B2Al4P5As in No. 156, +0.75% biaxial strain in the (0001) plane / AM05 / theoretical minimum direct band gap: 0.614 eV
BaBiO2I in No. 107, +6.75% shear strain between [100] and [001] / HSE06 / theoretical minimum direct band gap: 3.201 eV
ordered AlP0.8As0.2 in No. 82, at 1 GPa / HSE06 / theoretical minimum direct band gap: 2.656 eV
Cu2In4BiSbTe4 in C222 / r²SCAN0 / theoretical minimum direct band gap: 1.170 eV
NaAgGa2Te4 in No. 82 / HSE06 / theoretical minimum direct band gap: 1.617 eV
K2LiInBr2Cl4 in No. 1 / r²SCAN0 / theoretical minimum direct band gap: 5.615 eV
rutile tin dioxide, +2.4% uniaxial strain along [001] / mBEEF / theoretical minimum direct band gap: 1.485 eV; vs measured: unstrained SnO2 (P42/mnm): band gap = 3.6 eV (300 K, optical)
NbGaF6 in No. 149, +1.6% biaxial strain in the (0001) plane, other dimensions held / PBEsol / theoretical minimum direct band gap: 3.457 eV
MgZnTe2 in Pmc21, +2.4% biaxial strain in the (100) plane / HSE06 / theoretical minimum direct band gap: 2.292 eV
1T-titanium disulfide in No. 164, +1% uniaxial strain along [11-20] / HSE06+D3(BJ) / theoretical minimum direct band gap: 1.003 eV / strain-induced change in total energy: 0.911 meV atom⁻¹ / axial stress under uniaxial loading (tensile positive): 1.617 GPa
ordered CsTa0.5Nb0.5O3 in No. 44 / HISS / theoretical minimum direct band gap: 6.361 eV
BiSb3STe5 in Pm / TASK / theoretical minimum direct band gap: 0.696 eV
ordered Ga0.5Al0.5As0.5Sb0.5 in No. 26 / AM05 / theoretical minimum direct band gap: 0.188 eV
InSbF6 in No. 12, +2.25% shear strain between [100] and [010] / MGGAC (remark: doubtful: the cells may differ in a second way, such as a distortion that only some of them made, so their differences needn't come from the stated change) / theoretical minimum direct band gap: 4.109 eV
ordered CdSe0.5Te0.5 in No. 156 / LDA (remark: doubtful: the gap is so narrow that the bands may be crossed or inverted) / theoretical minimum direct band gap: 0.103 eV
Ga4Te3Se in P3m1, at 3 GPa / M08-HX / theoretical minimum direct band gap: 3.509 eV